Computed values

When the point defect Ga_Al (site 4 of 4) in CaMg3Al8 (#156) (substitution level 1/24) is calculated with HSE06 hybrid DFT, the density of states within about 0.4 eV of the Fermi level is 0.376 states/eV per atom.
When CaMgIn (Pnma) is calculated with r2SCAN meta-GGA, the density of states within about 0.4 eV of the Fermi level is 0.562 states/eV per atom.
When Al5NP3As (#44) is calculated with HSE12s, the calculated smallest direct gap is 1.851 eV.
When W6P5N (#189) is calculated with DFT (PBEsol), the formation energy is -0.3 eV per atom.
We ran HSE06 hybrid DFT on the neutral point defect Va_Ta (next to 8 Ta) in Ta3W (#123) (32-atom supercell, W-rich conditions) (remark: doubtful: it includes the strain energy of another functional's geometry) and found that its formation energy is 2.8 eV.
We ran revPBE0 on Ag2CdGeS4 (#33) and found that its calculated widest gap near the Fermi level is 2.800 eV and its calculated gap between filled and empty levels is 2.800 eV. When it is measured, the band gap is 2.32 eV (UV/vis/NIR diffuse reflectance).
When the neutral point defect Va_Sr (site 5 of 5) in Sr14CaMg (#123) (supercell of 32 atoms) is calculated with DFT (PBEsol), the density of states within about 0.4 eV of the Fermi level is 1.323 states/eV per atom.
We ran r2SCAN+D4 on the point defect Ga_Zn (site 2 of 2) in MgBe2Zn2S5 (#160) (substitution level 1/6) (remark: doubtful: it includes the strain energy of another functional's geometry) and found that its substitution energy is 2.1 eV.
When Nb substituting for Ti in TiCo2Al (P4/mmm) (1 in 8) is calculated with DFT (PBEsol), the density of states within about 0.4 eV of the Fermi level is 0.756 states/eV per atom, the spin polarisation near the Fermi level is 12.26 %, the net spin moment of the cell is 5.76 μB and the largest spin moment on one atom is 0.415 μB.
We ran DFT (PBEsol) on the (0 1 0) surface of ordered Cd0.5Hg0.5Se0.5Te0.5 (#26) (7.7 Å slab) and found that its surface energy is 0.2 J/m².
When the point defect Br_Te in Pd5Ag2Te (#107) (substitution level 1/4) is calculated with HSE06 hybrid DFT (remark: doubtful: it includes the strain energy of another functional's geometry), the substitution energy is 2.3 eV.
We ran rVV10 on Ni5AlSe2 (#139) and found that its formation energy is -0.4 eV per atom.
When the (110) surface of SnS (I4/m) (11.8 Å film) is calculated with HISS, the calculated smallest direct gap is 2.364 eV. Experiment gives bulk SnS (orthorhombic, Pnma) a smallest direct gap of 1.3 eV (approximate).
We ran DFT (PBEsol) on the neutral point defect Va_Al (site 2 of 2) in ordered Ga0.75Al0.25As0.125Sb0.875 (#156) (supercell of 48 atoms) (remark: doubtful) and found that its net spin moment of the cell is 0.362 μB and its largest spin moment on one atom is 0.043 μB.
We ran DFT (PBEsol) on the (1 0 1) surface of RhIn2 (#140) (10.7 Å slab) and found that its surface energy is 1.0 J/m².
When the (010) surface of Ni5Si (Cmmm) (15.3 Å film) is calculated with r2SCAN meta-GGA (remark: doubtful), the surface energy is 2.6 J/m².
We ran DFT (PBEsol) on the neutral point defect Va_Mg in MgScCo4B4 (#123) (supercell of 40 atoms) and found that its density of states within about 0.4 eV of the Fermi level is 0.424 states/eV per atom.
We ran HSE06 hybrid DFT on the point defect Pb_Al (next to 6 Al and 6 Ga) in ordered Ga0.4Al0.6 (#166) (substitution level 1/21) and found that its substitution energy is 0.9 eV.
When La3Ni4InGa (Cm) is calculated with SOGGA, the calculated band gap is 0.0 eV.
We ran DFT (PBEsol) on Ta5Fe (#12) and found that its volume is 16 Å³ per atom.
We ran DFT-LDA on CuCdBi (#216) and found that its density of states within about 0.4 eV of the Fermi level is 0.343 states/eV per atom.
We ran r2SCAN+D3(BJ) on the point defect Sb_S in K2WO3S (#2) (substitution level 1/4) and found that its substitution energy is 3.7 eV.
When the point defect Sn_In in Sr2AuIn6 (#164) (substitution level 1/36) is calculated with HSE12s, the density of states within about 0.4 eV of the Fermi level is 0.440 states/eV per atom.
We ran HSE06 hybrid DFT on the (11-20) surface of Ti2GaC (#166) (9.1 Å slab) and found that its density of states within about 0.2 eV of the Fermi level is 0.454 states/eV per atom.
When the (10-10) surface of CsKNaP (#164) (4.5 Å slab) is calculated with r2SCAN meta-GGA, the mean distance to the nearest neighbour is 3.051 Å, the distance between the film's outermost nuclei is 3.933 Å and the shortest distance between two atoms is 2.613 Å.
When the point defect Sb_Si in SrAl3Si (#107) (substitution level 1/5) is calculated with r2SCAN+SOC, the substitution energy is 0.1 eV.
When a neutral N-on-Br antisite in Li5NBr2 (Immm) (40-atom cell, from the pure elements) is calculated with DFT-LDA (remark: doubtful: it includes the strain energy of another functional's geometry), the formation energy is 6.5 eV.
We ran r2SCAN meta-GGA on the neutral point defect Va_Zr (17-fold site) in Zr5Sn3C (#193) (36-atom supercell, referenced to the pure elements) and found that its formation energy is 4.1 eV.
When Sb6SeTe8 (#12) is calculated with r2SCAN+D3(BJ) (remark: doubtful: the gap is so narrow that the bands may be inverted), the electron effective mass is 0.10 electron masses.
We ran MACE-MPA-0 (machine-learned potential) on kyanite (Al2SiO5) (P-1) and found that its formation energy is -3.1 eV per atom. Experimentally, Al2SiO5 (P-1) has a formation enthalpy of -2594 kJ/mol (kyanite, 298 K).
When the point defect Ir_Co (next to 12 Co) in Co7Al (#225) (substitution level 1/28) is calculated with r2SCAN meta-GGA, the density of states within about 0.4 eV of the Fermi level is 0.716 states/eV per atom, the spin polarisation near the Fermi level is -50.96 %, the net spin moment of the cell is 44.81 μB and the largest spin moment on one atom is 1.828 μB.
We ran N12-SX on a neutral S vacancy (site 2 of 9) in a sheet of HfSn4S9Se (30-atom cell) and found that its electron affinity is 4.8 eV.